First-principles data

Crystal, Symmetry, Case, Method, Remark, Result, lab value
GaAl₂As₃, No. 156, -, DFT-PBEsol, -, softest optical mode frequency at q = 0 (negative if unstable) 57.74 cm-1; isotropic average of the lattice thermal conductivity tensor at 300 K 35.28 W/mK; phonon thermal conductivity perpendicular to the c-axis at 300 K 38.42 W/mK; c-axis κ_lat at 300 K 29.02 W/mK; directionally averaged lattice thermal conductivity at 300 K without isotope scattering 35.58 W/mK, -
Y₃AuAl₃Ge₂, No. 189, -, DFT-PBEsol, -, formation energy from the elements -0.79 eV atom⁻¹, -
Zn₅S₃SeTe, No. 44, -, hybrid DFT (HSE06), -, bulk modulus K 65 GPa, -
Bi₄P₂S₃, No. 164, at the lattice parameters of Bi₄As₂S₃, r²SCAN+rVV10, -, calculated minimum direct band gap 0.954 eV, -
ZrZnSn, No. 194, -, DFT-PBEsol, -, formation energy from the elements -0.31 eV atom⁻¹, -
Cd₃N₂, No. 167, -, SevenNet-0 (machine-learned potential), -, isotropic shear modulus μ (Hill approximation) 27.78 GPa; modulus of elasticity (Hill average) 76.54 GPa; single-crystal elastic constant C11 142.7 GPa; single-crystal elastic constant C12 81.65 GPa; single-crystal elastic constant C13 86.90 GPa; single-crystal elastic constant C33 142.5 GPa, -
Hf₂W₂CN₂, No. 44, -, MACE-MPA-0 (machine-learned potential), -, isotropic shear modulus μ (Hill approximation) 116.9 GPa; modulus of elasticity (Hill average) 306.7 GPa; Poisson's ratio (Hill) 0.311; polycrystalline P-wave velocity 5.373 km/s; isotropic aggregate VS 2.812 km/s; θD from elastic constants 406.0 K, -
MgScCu₂, No. 194, -, PET-OMat-S (machine-learned potential), -, softest optical mode frequency at q = 0 (negative if unstable) 96.72 cm-1, -
ZnAl₂SiP₄, No. 121, -, hybrid DFT (HSE06), -, calculated band gap 2.16 eV, -
TiGeSi2O8, Immm, +1.6% biaxial strain in the (001) plane, DFT-PBEsol, -, calculated minimum direct band gap 1.599 eV, -
Hf₂C, No. 166, -, DFT-PBEsol, doubtful: two programs disagree under PBEsol, mean atomic volume 15.9 Å³ per atom, -
Mo, No. 166, -, DFT-PBEsol, -, mean atomic volume 15.6 Å³ per atom, Mo (Im-3m): volume 15.59 Å³/atom (diffraction)
Ac2SeSBr2, P-4m2, -, r²SCAN+D3(BJ), doubtful: it includes the strain energy of another functional's geometry, formation energy referenced to the P4/nmm phases of AcSBr and AcSeBr 10.81 meV per atom, -
BaSrSe₂O₈, No. 164, -, DFT (r2SCAN), -, density 3.793 g/cc; mean nearest-neighbor separation 1.810 angstrom; lattice constant a 5.662 angstrom; c 8.055 angstrom; average bond length from Se to its 4 closest atoms 1.643 angstrom, -
Ti₂HfGa₅, No. 107, -, hybrid DFT (HSE06), -, calculated band gap 0.00 eV, -
Ga₃AlP₃Sb, No. 160, -, DFT-PBEsol, -, single-crystal elastic constant C33 147.0 GPa; single-crystal elastic constant C44 38.74 GPa; highest zone-center phonon frequency of the computed cell 402.9 cm-1; Poisson's ratio (Hill) 0.254; estimated Vickers hardness (empirical correlation) 6.600 GPa; polycrystalline P-wave velocity 5.598 km/s, -
Li₂Mg₂AsP, No. 115, 2:2 superlattice, DFT (r2SCAN), -, isotropic average of the lattice thermal conductivity tensor at 300 K 7.251 W/mK; phonon thermal conductivity perpendicular to the c-axis at 300 K 8.088 W/mK; c-axis κ_lat at 300 K 5.577 W/mK; directionally averaged lattice thermal conductivity at 300 K without isotope scattering 7.389 W/mK, -
TiCoGe, No. 194, -, hybrid DFT (HSE06), "doubtful: a missing or small moment may come from starting with too little spin, or none; without LO-TO splitting", maximum zone-center phonon frequency (no LO-TO splitting) 384 cm-1, -
K₃In₂GaO₆, No. 12, -, SevenNet-l3i5 (machine-learned potential), -, softest optical mode frequency at q = 0 (negative if unstable) 98.77 cm-1, -
Cs4IF3, Pm-3m, -, PET-OMAD-S (machine-learned potential), -, isotropic shear modulus μ (Hill approximation) 7.77 GPa; modulus of elasticity (Hill average) 19.82 GPa; highest zone-center phonon frequency of the computed cell 145.8 cm-1; Poisson's ratio (Hill) 0.275; polycrystalline P-wave velocity 2.531 km/s; isotropic aggregate VS 1.410 km/s, -
NbMoCu₆, No. 123, -, SOGGA, -, DOS within ~0.2 eV of EF 0.417 states/eV per atom, -
Mg₂Cd₄SeTe₅, No. 156, -, DFT (r2SCAN), without LO-TO splitting, maximum zone-center phonon frequency (no LO-TO splitting) 300 cm-1, -
Sc6AgAuIn4, I4/mmm, -, PET-MAD-S 1.6 (machine-learned potential), -, mean atomic volume 21.5 Å³ per atom, -
TiTeHI, No. 160, at the lattice parameters of TiSeHI, PBE0, -, calculated minimum direct band gap 2.810 eV, -